Computed values

## WSnO4 (Pnna), +2.4% biaxial strain in the (010) plane
r2SCAN meta-GGA results
cell length a: 5.750 angstrom
lattice constant b: 11.61 angstrom
unit-cell edge length c: 5.132 angstrom
mass per unit volume: 7.109 g/cc
average nearest-neighbor distance: 1.897 angstrom
minimum first-shell distance around Sn: 2.188 angstrom
experiment: WSnO4 (Pnna): a = 5.627, b = 11.649, c = 4.997 Å (diffraction, on the paper's own axes)

## Heusler FeNi2Si (Fm-3m)
DFT (PBEsol) results
cell length a: 5.576 angstrom
mass per unit volume: 7.713 g/cc
average nearest-neighbor distance: 2.414 angstrom
experiment: a = 5.563 Å (X-ray diffraction)

## FeRu (Cmmm), at 4 GPa
DFT (PBE) results
cell length a: 2.835 angstrom
lattice constant b: 4.345 angstrom
unit-cell edge length c: 4.208 angstrom
mass per unit volume: 10.05 g/cc
average nearest-neighbor distance: 2.537 angstrom
minimum first-shell distance around Fe: 2.537 angstrom

## AlGaInSb<sub>3</sub> (P3m1)
DFT (PBEsol) results
cell length a: 4.429 angstrom
unit-cell edge length c: 10.88 angstrom
mass per unit volume: 5.182 g/cc
average nearest-neighbor distance: 2.684 angstrom

## ordered W<sub>0.25</sub>Mo<sub>0.75</sub>Se<sub>2</sub> (P-6m2), +0.5% uniaxial strain along [1-100]
PBE+D3(BJ) results
cell length a: 3.289 angstrom
unit-cell edge length c: 25.47 angstrom
mass per unit volume: 7.701 g/cc
average nearest-neighbor distance: 2.528 angstrom
minimum first-shell distance around W: 2.534 angstrom
d<sub>max</sub> from W to its first coordination shell: 2.538 angstrom

## ordered Sn<sub>0.5</sub>Si<sub>0.5</sub>O<sub>2</sub> (Pmn2<sub>1</sub>), -2.4% biaxial strain in the (001) plane
DFT (PBE) results
cell length a: 2.915 angstrom
lattice constant b: 8.967 angstrom
unit-cell edge length c: 4.594 angstrom
mass per unit volume: 5.829 g/cc
average nearest-neighbor distance: 1.868 angstrom
minimum first-shell distance around Si: 1.784 angstrom

## ReVSe<sub>4</sub> (P-6m2)
rev-vdW-DF2 results
cell length a: 3.337 angstrom
unit-cell edge length c: 12.35 angstrom
mass per unit volume: 7.713 g/cc
average nearest-neighbor distance: 2.508 angstrom

## BaSrTi2O6 (Pm), -1.6% biaxial strain in the (100) plane
DFT (PBEsol) results
cell length a: 4.051 angstrom
lattice constant b: 3.868 angstrom
unit-cell edge length c: 7.786 angstrom
mass per unit volume: 5.672 g/cc
average nearest-neighbor distance: 2.059 angstrom
minimum first-shell distance around Ti: 1.846 angstrom

## NdEuMgP<sub>3</sub> (Pnma)
PBE+U results
cell length a: 7.520 angstrom
lattice constant b: 4.305 angstrom
unit-cell edge length c: 17.49 angstrom

## Li5Ni9P7 (P-6)
DFT (PBE) results
cell length a: 9.006 angstrom
unit-cell edge length c: 3.635 angstrom

## W3MoFe8 (P3m1)
DFT (PBE) results
remark: doubtful
cell length a: 4.666 angstrom
unit-cell edge length c: 7.781 angstrom
mass per unit volume: 12.39 g/cc
average nearest-neighbor distance: 2.445 angstrom

## BiNaS<sub>2</sub> (P4/mmm), at 4 GPa
r2SCAN meta-GGA results
cell length a: 3.978 angstrom
unit-cell edge length c: 5.443 angstrom
mass per unit volume: 5.707 g/cc
average nearest-neighbor distance: 2.721 angstrom
minimum first-shell distance around Na: 2.721 angstrom
d<sub>max</sub> from Na to its first coordination shell: 2.813 angstrom